Simulation summary

Ga2InPAs2 (P3m1) by PBEsol (remark: doubtful: the gap is so narrow that the bands may be crossed or inverted) → computed smallest valence-to-conduction band gap at the same k-point 0.103 eV
Xe (R-3m), at a pressure of 4 GPa by rVV10 → computed smallest valence-to-conduction band gap at the same k-point 6.126 eV; vs lab value: Xe (Fm-3m) at ambient pressure: band gap 9.3 eV (6 K, Wannier fit to the exciton series in reflectivity)
chalcopyrite AgAlS2 by DD-RSH-CAM → computed smallest valence-to-conduction band gap at the same k-point 3.699 eV; vs lab value: band gap 3.13 eV (single crystal, room-temperature gap)
willemite-II Si3N4, (001)-plane biaxial strain: +1.5%, cell clamped out of plane by GFN1-xTB (tight binding) → computed smallest valence-to-conduction band gap at the same k-point 4.705 eV; vs lab value: unstrained Si3N4 (cubic spinel, Fd-3m): band gap 4.8 eV (powder, soft X-ray absorption and emission spectroscopy)
stannite-type Cu2ZnSiTe4, ε_biax = +1.5% in the (110) plane by B3LYP → computed smallest valence-to-conduction band gap at the same k-point 1.309 eV; vs lab value: unstrained Cu2ZnSiTe4 (tetragonal, I-42m): band gap 1.47 eV
CaAg2SnS4 (I-42m) by EV93 → computed smallest valence-to-conduction band gap at the same k-point 1.603 eV
Mg2HgCdTe4 (P3m1) by LDA (VWN) → computed smallest valence-to-conduction band gap at the same k-point 0.427 eV
C18H10Cl2O2S2 (P-1) by evGW0@r²SCAN → computed smallest valence-to-conduction band gap at the same k-point 3.163 eV; vs lab value: optical gap 2.08 eV (295 K, optical spectroscopy)
Al2GaSe3 (C2/m), at the lattice parameters of Al2GaS3 by rev-vdW-DF2 → computed smallest valence-to-conduction band gap at the same k-point 1.523 eV
Mg3HgS4 (P-43m) by LC-ωPBE → computed smallest valence-to-conduction band gap at the same k-point 8.029 eV
SnBi2ZrO6 (R3) by HSE06 → computed smallest valence-to-conduction band gap at the same k-point 3.005 eV
Cu2PbSnSeTe3 (Ama2), on the lattice of Cu2CdSnSeTe3 by HSE06 → computed smallest valence-to-conduction band gap at the same k-point 1.210 eV
C14H14N4S6 (P-1) by HSE06+D3(BJ) → computed smallest valence-to-conduction band gap at the same k-point 1.198 eV
SiC (P3m1) by HSE06 → computed smallest valence-to-conduction band gap at the same k-point 3.546 eV, VRH shear modulus G 180.8 GPa, Young's modulus (Voigt–Reuss–Hill average) 426.3 GPa, C11 514.0 GPa, C12 104.8 GPa, C13 49.05 GPa; vs lab value: SiC (3C, F-43m): smallest direct gap 6.0 eV (298 K); SiC (phase not stated): Young's modulus 480 GPa (fibre); SiC (α (mainly 6H), P63mc): shear modulus 195 GPa (ceramic, hot-pressed, Al-based sintering aid, ultrasonic wave speeds)
C18H14O2Se2 (P-1) by rVV10 → computed smallest valence-to-conduction band gap at the same k-point 0.941 eV
Na3SiTe3 (C2/m) by HLE17 → computed smallest valence-to-conduction band gap at the same k-point 2.094 eV
Mg3Cd2ZnSe6 (P3m1), at the lattice parameters of Mg3Cd2ZnS6 by HSE06 → computed smallest valence-to-conduction band gap at the same k-point 2.458 eV
2H-YCuO2 (P63/mmc) by LAK → computed smallest valence-to-conduction band gap at the same k-point 3.093 eV
Ca2MgSbBi (Cmc21) by PBE0 → computed smallest valence-to-conduction band gap at the same k-point 1.538 eV
CaNaAuGeS4 (C2), ε_biax = -4.5% in the (010) plane by WC → computed smallest valence-to-conduction band gap at the same k-point 1.448 eV
C10H6I6N2O2 (P-1) by HSE06+D3(BJ) → computed smallest valence-to-conduction band gap at the same k-point 2.367 eV, harmonic average of the effective mass of holes over crystal directions 2.764 m₀
HfZrSi4C6 (Cm), ε_biax = +2% in the (001) plane by r2SCAN → computed smallest valence-to-conduction band gap at the same k-point 0.726 eV
Ga2AlN3 (P3m1), ε_biax = +2% in the (0001) plane by evGW0@r²SCAN → computed smallest valence-to-conduction band gap at the same k-point 3.990 eV; vs lab value: Ga2AlN3 (alloy, P63mc): band gap 4.09 eV (film, photoluminescence peak)
ordered Mg0.6Cd0.4S (R3m) by HSE06 → computed smallest valence-to-conduction band gap at the same k-point 2.742 eV